Calculated properties

CsPd6S2 [P-3] by DFT-r2SCAN → E_f -0.34 eV per atom
LiSr3YMg7N8 [P3m1, #156] by DFT-r2SCAN → E_f -0.92 eV per atom
Zr2CuN [P63/mmc, #194] by DFT-r2SCAN → E_f -0.90 eV per atom
Sr3PtHf2O9 [P21/c, #14] by DFT-HSE06 → E_f -2.84 eV per atom
Sc3TiO6 [Ia-3] by r²SCAN+U → E_f -3.76 eV per atom
Na3Dy4Cu24PdO32 [Imm2] by r²SCAN+U → E_f -1.32 eV per atom
Cs5Sc2Te4 [P-3m1, #164] by r²SCAN+rVV10 → E_f -1.03 eV per atom
Ni2In2O7 [P-1] by DFT-r2SCAN → E_f -1.05 eV per atom
Na2SiO3 [P63mc] by DFT-r2SCAN → E_f -2.48 eV per atom; vs measured: Na2SiO3 (Cmc21): formation enthalpy = -1518.8 kJ/mol (298 K)
Ni8Zn3GeSi12 [P1] by DFT-r2SCAN → E_f -0.34 eV per atom
AcP [P63/mmc, #194] by DFT-HSE06 → E_f -1.66 eV per atom
La2IrSi3 [Fmmm, #69] by r²SCAN+rVV10 → E_f -0.98 eV per atom
LiMg2Hf4B12H [R3m, #160] by DFT-r2SCAN → E_f -0.71 eV per atom
MgS [P63/mmc, #194] by DFT-HSE06 → E_f -1.55 eV per atom; vs measured: MgS (Fm-3m): formation enthalpy = -346 kJ/mol, or -1.793 eV/atom (298.15 K)
Ca4(CN2)N2 [Pnma] by DFT-HSE06 → E_f -0.83 eV per atom
Cs2Cu2TiGeS6 [C2] by r²SCAN+rVV10 → E_f -1.01 eV per atom
Pt3Be [Pm-3m] by DFT-r2SCAN → E_f -0.27 eV per atom
Ta8GeSiSb4N2 [I422, #97] by DFT-r2SCAN → E_f -0.14 eV per atom
NbW2B [Cmcm] by DFT-r2SCAN → E_f -0.41 eV per atom
Sc7C5 [C2/m] by r²SCAN+rVV10 → E_f -0.57 eV per atom
Au2TiTe6 [P-3m1] by r²SCAN+D4 → E_f -0.25 eV per atom
YMn2NbO6 [R3, #146] by DFT-r2SCAN → E_f -2.77 eV per atom
Ti3C [R-3m, #166], spin-unpolarized by DFT-r2SCAN → E_f -0.52 eV per atom
BaSc2Zr2Sb2S [I4/mmm, #139] by DFT-r2SCAN → E_f -1.17 eV per atom
Nb2SnB3 [Immm, #71] by DFT-r2SCAN → E_f -0.63 eV per atom
TaNbWRe [F-43m, #216] by DFT-r2SCAN → E_f -0.26 eV per atom
KHf2S4 [P21/m, #11] by DFT-r2SCAN → E_f -1.83 eV per atom
La3Fe2Sb6 [P21/m, #11] by DFT-r2SCAN → E_f -0.80 eV per atom
AuSbTe [Pnma] by DFT-r2SCAN → E_f -0.09 eV per atom
CaAuAs [P63/mmc, #194] by DFT-r2SCAN → E_f -0.99 eV per atom
Li5Be2Mo8Si14N32 [P-3m1, #164] by r²SCAN+rVV10 → E_f -1.15 eV per atom
Ga2S3 [C2221, #20] by DFT-r2SCAN → E_f -0.79 eV per atom; vs measured: Ga2S3 (Cc): formation enthalpy = -516 kJ/mol, or -1.07 eV/atom (298 K, thermochemical tables)